{"formula": "lithium copper titanium sulfide LiCu3TiS4", "sg": "P-43m, #215", "case": "at the r²SCAN equilibrium geometry", "xc": "an optimally tuned hybrid with spin-orbit coupling", "calculated band gap E_g [eV]": 2.79, "measured": "band gap 2.23 eV (powder, diffuse reflectance)"}